First-principles data

rock-salt PbSe by DFT-PBE → a 6.218 Å, density ρ 7.906 g/cm^3, mean nearest-neighbour distance 3.109 Å, shortest Se–neighbor distance in the first coordination shell 3.109 Å, longest Se–X distance (X = first-shell neighbor) 3.109 Å; vs observed: a = 6.147 Å (300 K), density = 8.26 g/cm³ (rock salt)
V₂MgC₄O₁₂ in No. 5 by PBE+U → a 8.789 Å, unit cell dimension b 8.623 Å, unit-cell parameter c 5.874 Å, conventional unit-cell parameter β 109.7 degrees
GaAlN2 in Pm, +0.75% biaxial strain in the (100) plane by DFT-PBEsol → a 5.050 Å, unit cell dimension b 2.947 Å, unit-cell parameter c 7.222 Å, density ρ 5.780 g/cm^3, mean nearest-neighbour distance 2.053 Å, shortest Ga–neighbor distance in the first coordination shell 2.072 Å
ZrWS₄ in No. 12, at 3 GPa by PBE+D3(BJ) → a 23.77 Å, unit cell dimension b 3.274 Å, unit-cell parameter c 5.806 Å, density ρ 6.122 g/cm^3, mean nearest-neighbour distance 2.432 Å, average Zr-site bond length (6 nearest neighbors) 2.530 Å
Mn₂NdSi₂ in No. 139, -1% uniaxial strain along [001] by DFT-PBEsol → a 3.885 Å, unit-cell parameter c 10.35 Å, density ρ 6.596 g/cm^3, mean nearest-neighbour distance 2.480 Å, shortest Mn–neighbor distance in the first coordination shell 2.342 Å, longest Mn–X distance (X = first-shell neighbor) 2.342 Å; vs observed: unstrained Mn2NdSi2 (I4/mmm): a = 4.011, c = 10.552 Å (diffraction)
W₂NiLi₂O₈ in No. 2, -0.5% biaxial strain in the (010) plane by DFT-PBEsol → a 4.860 Å, unit cell dimension b 5.553 Å, unit-cell parameter c 5.766 Å, density ρ 7.203 g/cm^3, mean nearest-neighbour distance 1.874 Å, shortest Ni–neighbor distance in the first coordination shell 1.990 Å; vs observed: W2NiLi2O8 (P-1): a = 4.903, b = 5.597, c = 5.836 Å (powder XRD, on the paper's own axes)
Ir2Cu3Al3 in P-6m2 by DFT-PBE → a 4.225 Å, unit-cell parameter c 7.690 Å, density ρ 9.164 g/cm^3, mean nearest-neighbour distance 2.473 Å, shortest Cu–neighbor distance in the first coordination shell 2.439 Å, longest Cu–X distance (X = first-shell neighbor) 2.747 Å
NbWTe4 in Pmn21 by PBE+D3(BJ) → a 3.503 Å, unit cell dimension b 6.465 Å, unit-cell parameter c 13.16 Å, density ρ 8.768 g/cm^3, mean nearest-neighbour distance 2.758 Å, shortest Nb–neighbor distance in the first coordination shell 2.753 Å
normal spinel In₂MgO₄, at 1.5 GPa by DFT-PBEsol → a 8.923 Å, density ρ 5.946 g/cm^3, mean nearest-neighbour distance 2.066 Å, average In-site bond length (6 nearest neighbors) 2.181 Å; vs observed: In2MgO4 (spinel, Fd-3m) at ambient pressure: a = 8.81 Å (inverse spinel)
ordered Sn₀.₁₂₅Ge₀.₁₂₅Si₀.₇₅ in No. 38, +0.8% uniaxial strain along [010] by DFT (r2SCAN) → a 3.958 Å, unit cell dimension b 7.995 Å, unit-cell parameter c 11.20 Å, density ρ 3.373 g/cm^3, mean nearest-neighbour distance 2.399 Å, shortest Sn–neighbor distance in the first coordination shell 2.518 Å
Cd2SeS in P-4m2 by DFT-PBEsol → a 4.215 Å, unit-cell parameter c 5.959 Å, density ρ 5.268 g/cm^3, mean nearest-neighbour distance 2.561 Å
ZnMnSb₂O₇ in No. 5, +0.8% uniaxial strain along [010] by DFT-PBE → a 6.371 Å, unit cell dimension b 9.744 Å, unit-cell parameter c 5.353 Å, density ρ 4.778 g/cm^3, mean nearest-neighbour distance 1.960 Å, shortest Sb–neighbor distance in the first coordination shell 1.918 Å
Co₃Ti₃GeSi₂ in No. 189 by DFT (r2SCAN) → a 5.999 Å, unit-cell parameter c 3.757 Å, density ρ 6.371 g/cm^3, mean nearest-neighbour distance 2.403 Å
cubic ZrBaO₃ by DFT-PBE → a 4.228 Å, density ρ 6.075 g/cm^3, mean nearest-neighbour distance 2.289 Å, shortest Zr–neighbor distance in the first coordination shell 2.114 Å, longest Zr–X distance (X = first-shell neighbor) 2.114 Å; vs observed: a = 4.19 Å, density = 6.26 g/cm³ (cubic, theoretical density)
Al₁₅Co₇Ti₈ in No. 44 by DFT-PBE → a 8.402 Å, unit cell dimension b 8.437 Å, unit-cell parameter c 11.91 Å
In₂Ti₄CN in No. 164, -3% uniaxial strain along [11-20] by DFT-PBEsol → a 3.085 Å, unit-cell parameter c 13.98 Å, density ρ 6.567 g/cm^3, mean nearest-neighbour distance 2.294 Å, shortest In–neighbor distance in the first coordination shell 2.966 Å, longest In–X distance (X = first-shell neighbor) 3.085 Å